{"compound": "TiRbTe2(001) surface", "space_group": "#12", "method": "r²SCAN", "γ_surf [J m⁻²]": 0.11}
{"compound": "RuMg3O5", "space_group": "#51", "method": "r²SCAN", "mean atomic volume [Å^3/atom]": 10.6}
{"compound": "InGe3N3", "space_group": "#15", "method": "r²SCAN", "magnetic moment [μ_B/atom]": 0.00}
{"compound": "Si2BAs", "space_group": "#112", "method": "r²SCAN", "mean atomic volume [Å^3/atom]": 16.2}
{"compound": "AlCuSeS(010) surface", "space_group": "#33", "method": "r²SCAN", "γ_surf [J m⁻²]": 0.50}
{"compound": "Ru4FeSi", "space_group": "#187", "method": "r²SCAN", "maximum magnetic moment on an individual atom [Bohr magnetons]": 2.95, "saturation magnetization [T]": 0.00, "abs((N_↑ − N_↓)/(N_↑ + N_↓)) at E_F [%]": 0.00, "energy of the lowest non-ferromagnetic order relative to the ferromagnetic state [meV per magnetic atom]": -158}
{"compound": "NbO5P", "space_group": "#92", "method": "r²SCAN", "B_0 [GPa]": 104}
{"compound": "FePo2", "space_group": "#164", "method": "r²SCAN+rVV10", "mean atomic volume [Å^3/atom]": 27.4}
{"compound": "MnSnS2", "space_group": "Pmn21", "method": "r²SCAN+rVV10", "crystallographic density D_x [g/cm³]": 4.34, "decomposition energy ΔE_d (compound minus competing phases) [meV atom⁻¹]": 24, "cohesive energy E_c [eV atom⁻¹]": 4.06}
{"compound": "VO", "space_group": "P-6m2", "method": "r²SCAN+U", "magnetic moment [μ_B/atom]": 0.00}
{"compound": "MoBeO4", "space_group": "#82", "method": "HSE", "calculated VBM–CBM gap [eV]": 5.55}
{"compound": "FeGeS2", "space_group": "C222", "method": "r²SCAN+rVV10", "crystallographic density D_x [g/cm³]": 3.84, "decomposition energy ΔE_d (compound minus competing phases) [meV atom⁻¹]": 28, "cohesive energy E_c [eV atom⁻¹]": 4.19}
{"compound": "MgAl2Se4", "space_group": "R-3m", "system": "(0001) surface", "method": "r²SCAN+rVV10", "γ_surf [J m⁻²]": 0.12}
{"compound": "AgLi2F6", "space_group": "#136", "method": "r²SCAN", "crystallographic density D_x [g/cm³]": 3.89, "decomposition energy ΔE_d (compound minus competing phases) [meV atom⁻¹]": -2, "cohesive energy E_c [eV atom⁻¹]": 3.23}
{"compound": "Al2FeMn", "space_group": "#47", "method": "r²SCAN", "maximum magnetic moment on an individual atom [Bohr magnetons]": 3.30, "saturation magnetization [T]": 0.00, "abs((N_↑ − N_↓)/(N_↑ + N_↓)) at E_F [%]": 0.00, "experiment": "Al2FeMn (alloy, Pm-3m): saturation moment per atom 0.4725 μB (5 K, vibrating sample magnetometry)"}
{"compound": "VFeCaO5", "space_group": "#15", "method": "r²SCAN+U", "ΔE_f [eV atom⁻¹]": -2.51}
{"compound": "Fe2S3", "space_group": "#36", "method": "r²SCAN+rVV10", "maximum magnetic moment on an individual atom [Bohr magnetons]": 3.31, "saturation magnetization [T]": 0.00, "energy of the lowest non-ferromagnetic order relative to the ferromagnetic state [meV per magnetic atom]": -572.7}
{"compound": "Sc3MgGeN5", "space_group": "#6", "method": "r²SCAN", "mean atomic volume [Å^3/atom]": 11.9}
{"compound": "Mo3Zr3B2CN3", "space_group": "#38", "method": "r²SCAN", "ΔE_f [eV atom⁻¹]": -1.11}
{"compound": "HfInAg3O5", "space_group": "#8", "method": "r²SCAN", "magnetic moment [μ_B/atom]": 0.00}
{"compound": "WMn3Al4Si4", "space_group": "P4/mmm", "method": "r²SCAN", "remark": "the magnetic order is undecided", "maximum magnetic moment on an individual atom [Bohr magnetons]": 2.85, "saturation magnetization [T]": 0.17, "abs((N_↑ − N_↓)/(N_↑ + N_↓)) at E_F [%]": 37, "energy of the lowest non-ferromagnetic order relative to the ferromagnetic state [meV per magnetic atom]": 0.0}
{"compound": "Ir4Fe3B", "space_group": "#194", "method": "r²SCAN", "magnetic moment [μ_B/atom]": 0.43}
{"compound": "GaCu2O4", "space_group": "#74", "method": "r²SCAN+U+rVV10", "magnetic moment [μ_B/atom]": 0.00}
{"compound": "LiBiS2", "space_group": "Pnma", "method": "r²SCAN+rVV10", "ΔE_f [eV atom⁻¹]": -0.84}
{"compound": "RuReO6", "space_group": "R-3", "method": "r²SCAN", "magnetic moment [μ_B/atom]": 0.00}
{"compound": "HBO2", "space_group": "Pna21", "method": "r²SCAN+rVV10", "mean atomic volume [Å^3/atom]": 6.7, "experiment": "HBO2 (P21/c): volume 8.79 Å³/atom (183 K, diffraction)"}
{"compound": "ZrKRb2SeIF4", "space_group": "#107", "method": "r²SCAN", "crystallographic density D_x [g/cm³]": 3.51, "decomposition energy ΔE_d (compound minus competing phases) [meV atom⁻¹]": 65, "cohesive energy E_c [eV atom⁻¹]": 4.35}
{"compound": "Ga2SiTe5", "space_group": "P43", "method": "r²SCAN+rVV10", "magnetic moment [μ_B/atom]": 0.00}
{"compound": "Fe4NiAgF15", "space_group": "#11", "method": "r²SCAN+U", "mean atomic volume [Å^3/atom]": 13.2}
{"compound": "In3CuTe5", "space_group": "#9", "method": "r²SCAN+rVV10", "mean atomic volume [Å^3/atom]": 33.0}
{"compound": "CuCaGe2O6", "space_group": "#15", "method": "a test of r²SCAN+U's magnetic order (no splitting calculated)", "remark": "not an altermagnet", "HSE06 mean altermagnetic band splitting [eV]": 0.000}
{"compound": "SnO2(N2O4)", "space_group": "P21", "method": "r²SCAN+rVV10", "magnetic moment [μ_B/atom]": 0.00}